With GFN1-xTB (tight binding), we obtain for ordered W0.5Mo0.5SSe (space group Pm, no. 6) a volume of 18.2 Å³ per atom.
Calculations on NaV3Fe2O8 (sodium vanadium iron oxide) (space group R3m, no. 160) with r2SCAN yield a largest spin moment on one atom of 4.100 μB.
With PBEsol, we obtain for Mg2HfTiO6 (space group I4mm) a volume of 13.0 Å³ per atom.
With GFN1-xTB (tight binding), we obtain for WTi3SSe7 (space group P3m1, no. 156) (remark: doubtful: it relaxed to a cell whose proportions differ from the given one's by over 8%) a volume of 18.7 Å³ per atom.
Calculations on CuAu-I ordered In0.5Ga0.5As (space group P-4m2, no. 115) with PBE (remark: doubtful) yield a shear modulus (Hill average) of 28.91 GPa, a Young's modulus (Hill average) of 73.53 GPa, an elastic constant C11 of 93.58 GPa, an elastic constant C12 of 27.03 GPa, an elastic constant C13 of 39.53 GPa and an elastic constant C33 of 83.57 GPa.
With r2SCAN+rVV10, we obtain for PbCaTi2O6 (lead calcium titanium oxide) (space group P4/mmm, no. 123) a volume of 11.7 Å³ per atom.
Calculations on CuCrO2 (copper chromium oxide) (space group C2/m, no. 12) (ε_[001] = +2.4%, uniaxial) with PBEsol yield a volume of 10.5 Å³ per atom. In experiments on unstrained CuCrO2 (R-3m), the volume is 10.91 Å³/atom (diffraction).
Calculations on Ca6BiSiN2 (space group Fm-3m) with PBEsol yield a lowest optical phonon at the zone centre (negative if imaginary) of 64.24 cm⁻¹.
With PBE, we obtain for In2Ga2PSbAs2 (space group C2) (at 2 GPa) a lattice constant a of 13.16 Å, a lattice constant b of 5.968 Å, a lattice constant c of 5.970 Å, a density of 5.311 g/cm³, a mean distance to the nearest neighbour of 2.481 Å and a shortest distance from Sb to its first shell of neighbours of 2.633 Å.
With PBE, we obtain for a sheet of Ga2PbGeI2 a mean distance to the nearest neighbour of 2.904 Å, a height between the outermost atoms of 8.985 Å, a lattice constant a of 4.111 Å and a mean distance from the Ga site to its 6 nearest neighbours of 2.999 Å.
Calculations on ordered AgBr0.5I0.5 (space group C2/m, no. 12) with GFN1-xTB (tight binding) yield a mean electron effective mass of 0.42 electron masses.
With PBEsol, we obtain for CdMnTe2 (cadmium manganese telluride) (space group Cm, no. 8) a lattice constant a of 7.700 Å, a lattice constant b of 4.512 Å, a lattice constant c of 7.740 Å, a density of 5.531 g/cm³, a mean distance to the nearest neighbour of 2.704 Å and a β of the conventional cell of 109.4 °.